DFT results

TbPtC2 (#38), [100] axis strained uniaxially by -2% / PBEsol / electronic density of states near the Fermi level (within about 0.2 eV): 1.875 states/eV per atom / Fermi velocity averaged over the Fermi surface: 0.716 10⁵ m/s / spin polarization near the Fermi level: -90.10 % / maximum local spin moment: 5.739 Bohr magnetons / energy relative to the unstrained structure: 2.424 meV/atom / uniaxial tensile stress (negative in compression): -3.130 GPa
MgHg4S5 (#156), P3m1-type order, 10% pairs of dissimilar atoms / SevenNet-0+D3(BJ) (machine-learned potential) / energy difference ΔE with respect to the P3m1 arrangement having 20% dissimilar-atom pairs: -2.501 meV/atom
Li2HgSnS2Te2 (#1) / r2SCAN / theoretical density: 4.773 g cm⁻³ / average nearest-neighbor distance: 2.483 Å / lattice parameter a: 7.166 Å / b: 7.348 Å / lattice parameter c: 8.955 Å
KMn2H7 (Cmmm) / LDA / electronic density of states near the Fermi level (within about 0.2 eV): 0.359 states/eV per atom / spin polarization near the Fermi level: -55.81 % / maximum local spin moment: 2.822 Bohr magnetons
Ra2LaOsO6 (#225) / MS1 / atomic volume: 16.4 Å^3/atom
CdZrSi2O7 (C2) / GW (G0W0 from HSE06) / computed band gap E_g: 6.39 eV
Fe2CrCSn (#123) / r2SCAN (remark: doubtful) / G_VRH: 54.44 GPa / VRH-averaged elastic modulus E: 144.0 GPa / c11: 304.7 GPa / c12: 98.35 GPa / c13: 44.90 GPa / c33: 248.6 GPa
ZrAg3 (Pm-3m) / LDA / atomic volume: 17.8 Å^3/atom
Ag3AsS3 (silver thioarsenite) (#161) / HSE06@PBE / computed lowest direct bandgap: 2.436 eV [measured: smallest direct gap 2.17 eV (optical absorption)]
Ni2GeSi (#129) / HSE06 (remark: doubtful: it includes the strain energy of another functional's geometry) / formation energy per atom: -0.36 eV atom⁻¹
Cd7Se3Te4 (#160) / PBEsol+D3 (remark: doubtful: the gap is so narrow that the bands may be inverted) / harmonic mean of the directional hole effective masses: 0.153 m0
Sc6Zr3SO2 (C2/m), +2.25% shear strain between [001] and [010] / PET-OMAD-S (machine-learned potential) / energy relative to the unstrained structure: 1.040 meV/atom / τ_shear: 0.789 GPa
Cu3Sn (P63/mmc) / SG4 / electronic density of states near the Fermi level (within about 0.2 eV): 0.259 states/eV per atom
tetragonal chromium monoboride (#141), under 10 GPa / PBEsol / atomic volume: 7.9 Å^3/atom [measured: CrB (Cmcm) at ambient pressure: volume 8.50 Å³/atom (diffraction)]
LiYO2 (#129) / MGGAC / computed band gap E_g: 2.10 eV
Pt2AgCu2 (#107) / PET-OMat-S (machine-learned potential) / atomic volume: 14.5 Å^3/atom